Calculated properties

crystal; symmetry; system; theory; result; experimental value
WO₃; Pm3̄m; +0.8% biaxial strain in the (110) plane; LDA; "density ρ 7.152 g/cm³; average nearest-neighbour interatomic distance 1.887 Å; strain along the (110) plane normal -0.624 %"; unstrained WO3 (P21/c): density = 7.16 g/cm³
W₅Co₃Pt₂; P4/mmm; -; PBE; V/N 14.1 Å³ per atom; -
W₄S₅Se₃; Pm; -; PBE+D3(BJ); directionally averaged hole effective mass (harmonic mean) 0.719 mₑ; -
In3GaTe2Se2; P3m1; -2.4% biaxial strain in the (0001) plane; PBE+D3(BJ); V/N 30.0 Å³ per atom; -
BeBrCl; Ima2; -; PET-OMat-S+D3(BJ) (machine-learned potential); V/N 24.3 Å³ per atom; -
Ba₂SnTiO₆; Fm3̄m; +2% biaxial strain in the (001) plane; rigid-ion Morse (force field); lowest Γ-point phonon frequency excluding acoustic modes (imaginary reported as negative) 119.0 cm⁻¹; -
MoO₃; -; two-dimensional (2D) nanosheet; LAK; ionization energy 8.94 eV; -
Ta₄VC₅; I4/mmm; +1% uniaxial strain along [100]; PET-OMAD-S (machine-learned potential); V/N 10.6 Å³ per atom; -
KLiNb2O6; R3; -; MACE-MPA-0 (machine-learned potential); V/N 15.1 Å³ per atom; -
SnGeSi₂O₈; C2; -1.5% biaxial strain in the (001) plane; r2SCAN; V/N 14.7 Å³ per atom; -
TiCo; Pm3̄m; +0.75% biaxial strain in the (001) plane; PBEsol; "density of states within about 0.2 eV of the Fermi energy 1.125 states/eV per atom; average vF 3.141 10⁵ m/s; DOS spin polarization near EF 12.98 %; maximum spin magnetic moment on a single atom 0.744 Bohr magnetons; strain energy Es 0.807 meV/atom; mean biaxial stress (tension positive) 1.637 GPa"; -
GaAl₃O₆; R3̄; -2% biaxial strain in the (0001) plane; HSE06@PBE; calculated lowest direct band-gap energy E_dir 6.826 eV; GaAl3O6 (alloy, R-3c): band gap = 7.88 eV (film, XPS energy-loss onset)